Simulation summary

| Compound | Space group | System | Functional | Result | expt. |
|---|---|---|---|---|---|
| Sr3Ca5Ni | P3m1 | - | GGA-PBE | volumetric mass density 2.28 g cm⁻³; energy relative to competing phases 13 meV/atom; E_coh per atom 2.15 eV atom⁻¹; density of states at the Fermi level 0.84 per eV per atom | - |
| tetragonal Cr₂SiO₅ | #141 | - | r²SCAN | net spin moment 0.00 μ_B/atom | - |
| orthorhombic CeFe₂Ni₂Si | #65 | - | r²SCAN | volumetric mass density 7.66 g cm⁻³; energy relative to competing phases 97 meV/atom; E_coh per atom 4.89 eV atom⁻¹; density of states at the Fermi level 0.84 per eV per atom | - |
| orthorhombic CoPt₃O₆ | #65 | - | HSE | calculated bandgap 1.33 eV | - |
| MnAsO4·H2O | C2/c | - | r²SCAN | volumetric mass density 3.67 g cm⁻³; energy relative to competing phases -27 meV/atom; E_coh per atom 4.25 eV atom⁻¹ | - |
| CeRh3B | Pm-3m | - | GGA-PBE | calculated bandgap 0.00 eV | band gap = 0 eV (a metal, no gap) |
| monoclinic Lu₂Hf₄O₁₁ | #8 | - | r²SCAN | formation energy -3.80 eV atom⁻¹ | - |
| trigonal La₃Pt₃As₂P | #164 | - | r²SCAN | formation energy -1.49 eV atom⁻¹ | - |
| monoclinic Bi₂NiMnO₆ | #15 | - | r²SCAN+U | volumetric mass density 8.87 g cm⁻³; energy relative to competing phases 15 meV/atom | - |
| CrF2 | P-1 | transition: Néel | r²SCAN+U fit to orders | Curie–Weiss temperature Θ_CW from exchange parameters fitted to magnetic orderings -1000 K | - |
| orthorhombic RbMnO₂ | #63 | - | r²SCAN+rVV10 | bulk modulus B_0 38 GPa | - |
| tetragonal Mg₂MnCuSi₂ | #129 | - | r²SCAN | mean atomic volume 16.1 Å3/atom | - |